Ti3Co2Cu (P-3m1) by EAM (force field) → G_Hill 31.16 GPa, E_Hill 86.27 GPa, elastic stiffness constant C11 212.1 GPa, elastic stiffness constant C12 94.39 GPa, elastic stiffness constant C13 66.54 GPa, elastic stiffness constant C33 239.7 GPa
FePd8 (I4/mmm) by MEAM (force field) → G_Hill 47.98 GPa, E_Hill 132.5 GPa, elastic stiffness constant C11 258.8 GPa, elastic stiffness constant C12 129.3 GPa, elastic stiffness constant C13 167.0 GPa, elastic stiffness constant C33 222.3 GPa
Pd2CoNi3Sn8 (P1) by MACE-MPA-0 (machine-learned potential) → G_Hill 41.59 GPa, E_Hill 109.1 GPa, ω_max(Γ) of the simulation cell 204.1 cm-1, enthalpy of mixing ΔH_mix from the C2/m end members PdNi2Sn4 and PdCo2Sn4 -1.379 meV per atom, Poisson's ratio from the Hill-averaged bulk and shear moduli 0.311, vL (polycrystal) 4.190 km/s
Mg2Cd3Se2Te3 (Cm) by PBEsol → G_Hill 13.89 GPa, E_Hill 37.57 GPa, Poisson's ratio from the Hill-averaged bulk and shear moduli 0.352, vL (polycrystal) 3.500 km/s, shear sound speed (polycrystalline) 1.671 km/s
perovskite BaSnO3 by r²SCAN (remark: doubtful: two programs disagree under PBEsol) → G_Hill 103.9 GPa, E_Hill 256.2 GPa, Poisson's ratio from the Hill-averaged bulk and shear moduli 0.233, vL (polycrystal) 6.465 km/s, shear sound speed (polycrystalline) 3.816 km/s, Debye characteristic temperature from elastic data 520.4 K [measured: shear modulus = 99.9 GPa (cubic, ceramic, 298 K, about 95% dense), Young's modulus = 244 GPa (cubic, ceramic), Poisson's ratio = 0.221 (polycrystal, 95% dense, ultrasonic pulse-echo), longitudinal speed of sound = 6.37 km/s (at 95% of full density, at room temperature, by ultrasonic pulse-echo, on a polycrystal), transverse speed of sound = 3814 m/s (cubic, ceramic, about 95% dense, ultrasonic pulse-echo), Debye temperature = 522 K (polycrystal, 95% dense, from elastic constants, ultrasonic pulse-echo sound speeds)]
CsCdInP2 (C2/m) by MACE-MPA-0+D3(BJ) (machine-learned potential) → G_Hill 8.32 GPa, E_Hill 22.86 GPa, Poisson's ratio from the Hill-averaged bulk and shear moduli 0.374, vL (polycrystal) 2.980 km/s, shear sound speed (polycrystalline) 1.335 km/s, Debye characteristic temperature from elastic data 144.2 K
Ta2NbSiC4 (P3m1) by PET-MAD-S 1.6 (machine-learned potential) → G_Hill 94.43 GPa, E_Hill 246.5 GPa, elastic stiffness constant C11 336.6 GPa, elastic stiffness constant C12 131.5 GPa, elastic stiffness constant C13 142.9 GPa, elastic stiffness constant C33 395.8 GPa
MgYPd4SnPb (C2/m) by SevenNet-0 (machine-learned potential) → G_Hill 15.29 GPa, E_Hill 43.46 GPa, ω_max(Γ) of the simulation cell 254.1 cm-1, enthalpy of mixing ΔH_mix from the R-3m end members MgYPd4Sn2 and MgYPd4Pb2 -3.238 meV per atom, Poisson's ratio from the Hill-averaged bulk and shear moduli 0.421, vL (polycrystal) 3.470 km/s
SrPdF6 (R-3m) by SevenNet-l3i5 (machine-learned potential) → G_Hill 11.70 GPa, E_Hill 32.55 GPa, elastic stiffness constant C11 56.31 GPa, elastic stiffness constant C12 45.51 GPa, elastic stiffness constant C13 37.44 GPa, elastic stiffness constant C33 105.9 GPa
Ag2GaBO4 (I-4) by PBEsol → G_Hill 26.17 GPa, E_Hill 74.32 GPa, elastic stiffness constant C11 205.7 GPa, elastic stiffness constant C12 137.7 GPa, elastic stiffness constant C13 136.2 GPa, elastic stiffness constant C33 167.4 GPa
CoPdHf3Si4 (Cm) by PET-OMat-S (machine-learned potential) → G_Hill 65.29 GPa, E_Hill 172.3 GPa, ω_max(Γ) of the simulation cell 447.9 cm-1, enthalpy of mixing ΔH_mix from the C2/m end members Co2Hf3Si4 and Pd2Hf3Si4 17.81 meV per atom, Poisson's ratio from the Hill-averaged bulk and shear moduli 0.320, vL (polycrystal) 5.084 km/s
Zn3AsPO8 (P1) by SevenNet-l3i5 (machine-learned potential) → G_Hill 32.03 GPa, E_Hill 83.16 GPa, ω_max(Γ) of the simulation cell 1049 cm-1, Poisson's ratio from the Hill-averaged bulk and shear moduli 0.298, vL (polycrystal) 4.995 km/s, shear sound speed (polycrystalline) 2.679 km/s
KScTeS (C2/m) by MACE-MPA-0 (machine-learned potential) (remark: doubtful: the cells may differ in a second way, such as a distortion that only some of them made, so their differences needn't come from the stated change) → G_Hill 17.16 GPa, E_Hill 43.48 GPa
TaNbP2 (Pc) by PBEsol → G_Hill 120.0 GPa, E_Hill 302.6 GPa, Poisson's ratio from the Hill-averaged bulk and shear moduli 0.260
Li3YAs2 (P-3m1) by PBEsol → G_Hill 49.22 GPa, E_Hill 115.2 GPa, elastic stiffness constant C11 132.6 GPa, elastic stiffness constant C12 23.55 GPa, elastic stiffness constant C13 22.91 GPa, elastic stiffness constant C33 121.3 GPa
Co5Ni4Cu3 (Cm) by MACE-MPA-0 (machine-learned potential) → G_Hill 78.97 GPa, E_Hill 206.1 GPa, Poisson's ratio from the Hill-averaged bulk and shear moduli 0.305, vL (polycrystal) 5.623 km/s, shear sound speed (polycrystalline) 2.978 km/s, Debye characteristic temperature from elastic data 443.0 K
Ba4Mg4SiGe3 (Pm) by PBEsol → G_Hill 24.31 GPa, E_Hill 59.92 GPa, ω_max(Γ) of the simulation cell 248.6 cm-1, enthalpy of mixing ΔH_mix from the Pnma end members BaMgSi and BaMgGe 0.12 meV per atom, Poisson's ratio from the Hill-averaged bulk and shear moduli 0.232, vL (polycrystal) 3.931 km/s
In3PAsSb (Pm) by PBEsol → G_Hill 24.85 GPa, E_Hill 64.49 GPa, Poisson's ratio from the Hill-averaged bulk and shear moduli 0.297, Vickers hardness (empirical model) 3.753 GPa
CsCaSbCl6 (P312) by MACE-MPA-0 (machine-learned potential) → G_Hill 4.40 GPa, E_Hill 11.34 GPa, elastic stiffness constant C11 20.12 GPa, elastic stiffness constant C12 9.49 GPa, elastic stiffness constant C13 4.51 GPa, elastic stiffness constant C33 10.20 GPa
RbHg2InTe4 (I222) by PET-MAD-S 1.6 (machine-learned potential) → G_Hill 7.93 GPa, E_Hill 19.91 GPa, Poisson's ratio from the Hill-averaged bulk and shear moduli 0.256, vL (polycrystal) 2.039 km/s, shear sound speed (polycrystalline) 1.168 km/s, Debye characteristic temperature from elastic data 113.2 K
InGa3AlP4Sb (Pm) by MACE-MPA-0+D3(BJ) (machine-learned potential) → G_Hill 33.81 GPa, E_Hill 88.51 GPa, ω_max(Γ) of the simulation cell 430.6 cm-1, enthalpy of mixing ΔH_mix from the R3m end members In4AlP4Sb and Ga4AlP4Sb -0.580 meV per atom, Poisson's ratio from the Hill-averaged bulk and shear moduli 0.309, Vickers hardness (empirical model) 5.105 GPa
Li2MgSnSe2S2 (Pc) by SevenNet-0 (machine-learned potential) → G_Hill 12.64 GPa, E_Hill 33.33 GPa, ω_max(Γ) of the simulation cell 321.1 cm-1, enthalpy of mixing ΔH_mix from the Pc end members Li2MgSnS4 and Li2MgSnSe4 -1.457 meV per atom, Poisson's ratio from the Hill-averaged bulk and shear moduli 0.319, vL (polycrystal) 3.854 km/s
Mg2Cd4TeSe5 (P1) by PET-OMat-S (machine-learned potential) → G_Hill 15.13 GPa, E_Hill 40.60 GPa, ω_max(Γ) of the simulation cell 274.6 cm-1, enthalpy of mixing ΔH_mix from the Cc end members MgCd2Te3 and MgCd2Se3 10.81 meV per atom, Poisson's ratio from the Hill-averaged bulk and shear moduli 0.342, vL (polycrystal) 3.654 km/s
Mn4Fe4PdPtNi2 (Cm) by MACE-MPA-0 (machine-learned potential) → G_Hill 68.93 GPa, E_Hill 175.4 GPa, ω_max(Γ) of the simulation cell 248.7 cm-1, enthalpy of mixing ΔH_mix from the Amm2 end members Mn2Fe2PtNi and Mn2Fe2PdNi -1.415 meV per atom, Poisson's ratio from the Hill-averaged bulk and shear moduli 0.272, vL (polycrystal) 4.837 km/s